crystal	symmetry	case	functional	remark	result	experiment
hafnium tin carbide (HfSn2C3)	#156	-	DFT-PBEsol	-	K_0 142 GPa	-
PdNiCuSn intermetallic	#119	-	DFT-PBEsol	-	K_0 170 GPa	-
lead mercury tin telluride (Pb3HgSn2Te6)	#38	-	MS-PBEl	-	formation energy -0.3 eV per atom	-
In5SnBi2SbTe	P1	-	MACE-MPA-0+D3(BJ) (machine-learned potential)	-	VRH shear modulus G 11.64 GPa; Young's modulus (Voigt–Reuss–Hill average) 31.79 GPa; highest phonon frequency at q = 0 for the cell used in the calculation 185.9 1/cm; formation energy referenced to the P1 phases of In5SnSb3Te and In5SnBi3Te 0.796 meV per atom; Poisson's ratio (Voigt–Reuss–Hill average) 0.365; longitudinal wave velocity of the polycrystalline aggregate 2.970 km s⁻¹	-
YScPdPt intermetallic	#38	-	DFT (LDA)	doubtful: it includes the strain energy of another functional's geometry	formation energy -1.0 eV per atom	-
In4P3Sb	#215	-	DFT-r2SCAN	-	m_e* 0.04 m₀	-
Cs2AgF3	Immm	-	vdW-DF3-opt1	-	volume per atom 21 Å³ per atom	-
MgHfCoGa intermetallic	#216	cell parameters taken from MgHfRhGa	DFT-HSE06	without LO-TO splitting	ω_max(Γ) 269 1/cm	-
niobium cobalt silicide (NbCoSi)	#216	-	DFT-PBEsol	doubtful	⟨ε_∞⟩ 22.53; zero-frequency electronic refractive index (directional average) 4.747	-
GaSbO4	#12	-	DFT-PBEsol	-	volume per atom 13 Å³ per atom	-
yttrium palladium aluminum germanide (Y3PdAl3Ge2)	#189	-	DFT-PBEsol	-	K_0 96 GPa	-
Sn2Pb3Se2Te3	#160	-0.8% [1-100] uniaxial strain	DFT-r2SCAN	-	lowest zone-center optical phonon frequency (negative if imaginary) -31.13 1/cm	-
CaMgSF2	P4mm	-	DFT-r2SCAN	-	formation energy -3.2 eV per atom	-
InCdBiBr2Cl4	#5	-	DFT-PBEsol	-	⟨ε_∞⟩ 4.336; zero-frequency electronic refractive index (directional average) 2.082	-
Sr2CuO2Br	#166	-	DFT-HSE06	-	calculated smallest direct gap 4.159 eV	-
zinc tin oxide (ZnSnO3)	#62	-	DFT-r2SCAN	doubtful: two programs disagree under PBEsol	unit cell dimension b 7.809 Å	-
barium cadmium bismuth antimonide (Ba2Cd6BiSb)	#38	-	DFT-HSE06	-	DOS near E_F (about ±0.2 eV) 0.191 states/eV per atom	-
Nb11Ni	Immm	-	DFT-PBEsol	-	DOS near E_F (about ±0.4 eV) 1.078 states/eV per atom; VRH shear modulus G 37.09 GPa; Young's modulus (Voigt–Reuss–Hill average) 104.3 GPa; Poisson's ratio (Voigt–Reuss–Hill average) 0.406; longitudinal wave velocity of the polycrystalline aggregate 5.144 km s⁻¹; S-wave velocity of the polycrystalline material 2.048 km s⁻¹	-
marcasite-type RuN2	-	-	SCAN	-	DOS near E_F (about ±0.2 eV) 0.343 states/eV per atom	-
CrPb4 intermetallic	#229	-	AM05	not the ground state; without LO-TO splitting	ω_max(Γ) 179 1/cm	-
rock-salt ZnO	Fm-3m	+1% uniaxial strain along [001]	DFT-PBEsol	without LO-TO splitting	ω_max(Γ) 249 1/cm	unstrained ZnO (P63mc): highest zone-centre phonon 551.7 cm⁻¹ (single crystal, 10 K, inelastic neutron scattering)
tungsten molybdenum nitride (W3MoN4)	#6	-	DFT-PBEsol	-	DOS near E_F (about ±0.2 eV) 0.671 states/eV per atom; VRH shear modulus G 76.11 GPa; Young's modulus (Voigt–Reuss–Hill average) 211.1 GPa; Poisson's ratio (Voigt–Reuss–Hill average) 0.387; longitudinal wave velocity of the polycrystalline aggregate 5.707 km s⁻¹; S-wave velocity of the polycrystalline material 2.452 km s⁻¹	-
LaTiNi2Ge2	P-3m1	-	DFT-PBEsol	without LO-TO splitting	ω_max(Γ) 259 1/cm	-
magnesium lanthanum zirconium oxide (MgLa2ZrO6)	#12	-	DFT-r2SCAN	-	calculated smallest direct gap 4.789 eV	-
ZrPt2Ni intermetallic	#123	-	optPBE-vdW	without LO-TO splitting	ω_max(Γ) 188 1/cm	-
Ag2CuAsTe4	#82	-	DFT-PBEsol	without LO-TO splitting	ω_max(Γ) 191 1/cm	-
T′-La2CuO4	I4/mmm	-2.25% biaxial strain in the (100) plane	MS1	-	volume per atom 14 Å³ per atom	unstrained La2CuO4 (Cmce): volume 13.63 Å³/atom (diffraction)
strontium calcium sulfide (SrCa2S3)	#164	-	PBEsol+SOC	-	harmonic mean of the directional hole effective masses 0.513 m₀	-
In3GaSe3S	#160	3 GPa	r2SCAN+D3(BJ)	-	lowest zone-center optical phonon frequency (negative if imaginary) 27.58 1/cm	-
lead titanium oxide (PbTi2O5)	#5	-	optPBE-vdW	-	formation energy -2.8 eV per atom	-
Ge-III	-	-1.5% biaxial strain parallel to (001)	DFT (LDA)	-	calculated smallest direct gap 0.539 eV	-
triclinic CaGe2O5	-	+2% biaxial (100) strain at constant perpendicular cell length	HSE06+BSE	-	589 nm refractive index with excitonic contributions included 1.915	-